Task: estimate the rev-vdW-DF2 result for LuGaAl2O6 (P4/mmm).
Answer: volume 9.9 Å³ per atom

Q: What does HSE06 hybrid DFT give for Nb6W5Ni (Immm)?
A: The volume is 16.3 Å³ per atom.

Q: What does r2SCAN meta-GGA give for TaNbWMo (F-43m)?
A: The volume is 16.7 Å³ per atom.

Task: estimate the r²SCAN+D3(BJ)-ATM result for C<sub>17</sub>H<sub>15</sub>NO<sub>4</sub> (P1, triclinic).
Answer: volume 9.4 Å³ per atom
Measurements on C17H15NO4 (P1) find a volume of 10.02 Å³/atom (293 K, diffraction).

Task: estimate the PET-OMat-S+D3(BJ) (machine-learned potential) result for HgZn<sub>6</sub>S<sub>7</sub> (R3m, rhombohedral).
Answer: volume 20.3 Å³ per atom

Q: What does mBEEF give for BaSn (Cmcm, orthorhombic)?
A: The volume is 39.9 Å³ per atom.
In experiments on BaSn (Cmcm), the volume is 38.53 Å³/atom (diffraction).

Q: What does GGA-PBEsol give for CdGeTeO6 (P312)?
A: The volume is 12.0 Å³ per atom.

Q: What does PET-MAD-S 1.6 (machine-learned potential) give for SnCd2STe2 (Imm2)?
A: The volume is 26.9 Å³ per atom.

Task: estimate the WC result for HfAu2 (I4/mmm).
Answer: volume 18.0 Å³ per atom

Task: estimate the r2SCAN meta-GGA result for ordered Sn<sub>0.5</sub>Ge<sub>0.5</sub>O<sub>2</sub> (P2<sub>1</sub>/c, monoclinic).
Answer: volume 10.7 Å³ per atom

Q: What does r2SCAN meta-GGA give for ordered RuGe<sub>0.5</sub>Si<sub>0.5</sub> (P2<sub>1</sub>, monoclinic)?
A: The volume is 13.7 Å³ per atom.

Task: estimate the HSE06 hybrid DFT result for HfTi<sub>2</sub>Pt<sub>4</sub>Sb<sub>4</sub> (C2, monoclinic).
Answer: volume 21.5 Å³ per atom

Q: What does SevenNet-0 (machine-learned potential) give for TaNbCo2Si4 (P-4m2)?
A: The volume is 13.6 Å³ per atom.

Q: What does HSE06 hybrid DFT give for Y<sub>2</sub>AuPd<sub>3</sub> (P4mm, tetragonal) (uniaxial strain ε = +1% along [100])?
A: The volume is 19.7 Å³ per atom.

Q: What does SevenNet-0 (machine-learned potential) give for ReB<sub>3</sub> (R-3m, rhombohedral) (remark: doubtful: it relaxed to a cell whose proportions differ from the given one's by over 8%)?
A: The volume is 9.8 Å³ per atom.

Task: estimate the PET-OMat-S (machine-learned potential) result for LaY<sub>2</sub>RhPd<sub>2</sub>Al<sub>3</sub> (Amm2, orthorhombic) (uniaxial strain ε = -1.5% along [001]).
Answer: volume 20.5 Å³ per atom

Task: estimate the GGA-PBEsol result for Lu<sub>3</sub>O (P6<sub>3</sub>/mcm, hexagonal) ((10-10) biaxial strain, ε = +1.6%).
Answer: volume 21.2 Å³ per atom

Q: What does r²SCAN+rVV10 give for MnAl<sub>6</sub>Si<sub>2</sub> (P-62m, hexagonal)?
A: The volume is 15.0 Å³ per atom.

Task: estimate the MEAM (force field) result for B19 VPt (uniaxial strain ε = +1.2% along [100]).
Answer: volume 14.1 Å³ per atom
In experiments on unstrained VPt (P4/mmm), the volume is 14.08 Å³/atom (diffraction).

Task: estimate the LAK result for WTiSiC<sub>3</sub> (P3m1, trigonal).
Answer: volume 12.4 Å³ per atom

Task: estimate the PET-OMAD-S (machine-learned potential) result for K<sub>2</sub>PtBr<sub>6</sub> (P4/mnc, tetragonal) ((001) biaxial strain, ε = +1.5%).
Answer: volume 30.2 Å³ per atom
Measurements on unstrained K2PtBr6 (Fm-3m) find a volume of 30.80 Å³/atom (diffraction).

Q: What does PET-MAD-S 1.6 (machine-learned potential) give for La4Rh2Cu3Au (Cm) (+1% biaxial strain in the (001) plane)?
A: The volume is 22.6 Å³ per atom.

Q: What does r2SCAN meta-GGA give for MgMnSe<sub>2</sub> (P4/mmm, tetragonal) (remark: not the ground state)?
A: The volume is 20.4 Å³ per atom.

Q: What does GGA-PBEsol give for RaPtCl6 (R-3m) (+0.75% biaxial strain in the (0001) plane)?
A: The volume is 26.0 Å³ per atom.